Calculated properties

Calculations on SnSi₄CGe₄ [P1] with r2SCAN meta-GGA yield an atomic volume of 20 Å³ per atom. Calculations on Y₃Sb₂S [P-3m1] with r2SCAN+rVV10 yield an atomic volume of 27 Å³ per atom. Calculations on Nb₂AgF₁₂ [P-1] with rev-vdW-DF2 yield an atomic volume of 15 Å³ per atom. Calculations on Ta₇NbPb [Imm2] with r2SCAN meta-GGA yield an atomic volume of 19 Å³ per atom. With SevenNet-0 (machine-learned potential), we obtain for YNbAsO [P4/nmm] an atomic volume of 18 Å³ per atom. Calculations on Nb₅S₄ [I4/m] with r2SCAN meta-GGA yield an atomic volume of 17 Å³ per atom. Calculations on MgHgZn₂TeSe₃ [Cm] with HSE06 hybrid DFT yield an atomic volume of 27 Å³ per atom. Calculations on V₃CrMn [Cmcm] with DFT (PBEsol) yield an atomic volume of 12 Å³ per atom. Calculations on HfTe₂Se [Pm] with HSE06+D3(BJ) yield an atomic volume of 26 Å³ per atom. With SG4, we obtain for Au2MgSiS3Se [Cm] an atomic volume of 21 Å³ per atom. With DFT (PBEsol), we obtain for Pb5SSe2Te2 [Imm2] an atomic volume of 30 Å³ per atom. With DFT-LDA, we obtain for Rb2ScAlF4Cl4 [I4/mmm] an atomic volume of 20 Å³ per atom. Calculations on SrYF5 [C2/m] with DFT (PBEsol) yield an atomic volume of 20 Å³ per atom. Calculations on HgSe [Pmmn] with Stillinger-Weber (force field) yield an atomic volume of 32 Å³ per atom. Measurements on HgSe (F-43m) find a volume of 28.07 Å³/atom (diffraction). With PET-OMat-S (machine-learned potential), we obtain for Sr₂AsCl [R-3m] an atomic volume of 32 Å³ per atom. With PET-OMat-S (machine-learned potential), we obtain for WCo₂Ni [I4/mmm] an atomic volume of 12 Å³ per atom.